- polar orthorhombic (Pca21) HfO2 with Ba on 3.12% of the cation sites and compensating vacancies on 1.56% of the O sites, (001) film at -1% biaxial strain, one quasi-random Hf31BaO63 cell: PBEsol (remark: not checked against measurements) a 5.196 Å, b-axis lattice constant 4.970 Å, c-axis length 5.102 Å
- rock salt AlN with Zn on 16.7% of the cation sites and Zr on 16.7% of the cation sites, stress-free, one quasi-random Al32Zn8Zr8N48 cell: PBEsol (remark: not checked against measurements) a 4.212 Å
- beta-Mn-type Mo₃Al₂C: r2SCAN lattice constant a 6.853 Å [lab value: a = 6.866 Å (filled beta-Mn structure, cubic, 300 K, powder X-ray diffraction)]
- magnesium and hafnium co-doped zinc blende Al₀.₆₇Sc₀.₃₃N, 8.33 at.% Mg and 8.33 at.% Hf on the cation sublattice, relaxed lattice parameters and positions (zero stress), one Al₂₄Sc₁₆Hf₄Mg₄N₄₈ SQS, no configurational averaging: r2SCAN+rVV10 (remark: not checked against measurements) a 4.607 Å
- wz-ZnO:Li,Ga with 8.33% Li and 8.33% Ga as percentages of all cation sites, relaxed lattice parameters and positions (zero stress), one Zn₄₀Li₄Ga₄O₄₈ SQS, no configurational averaging: HSE06 (remark: not checked against measurements) a 3.240 Å, c-axis length 5.190 Å
- wz-AlN:Mg,Hf with 4.17% Mg and 4.17% Hf as percentages of all cation sites, relaxed lattice parameters and positions (zero stress), one Al₄₄Mg₂Hf₂N₄₈ SQS, no configurational averaging: PBEsol (remark: not checked against measurements) a 3.145 Å, c-axis length 4.999 Å
- wurtzite AlN doped with 41.7% Er on the cation sites, relaxed lattice parameters and positions (zero stress), one Al₂₈Er₂₀N₄₈ SQS, no configurational averaging: PBEsol (remark: not checked against measurements) a 3.400 Å, c-axis length 5.174 Å
- face-centered cubic random alloy of composition Cu₀.₇₅Au₀.₂₅: r2SCAN a 3.744 Å, mean d(Au-Au) 2.793 Å, ⟨r_Au-Cu⟩, mean bond length 2.675 Å, mean d(Cu-Cu) 2.617 Å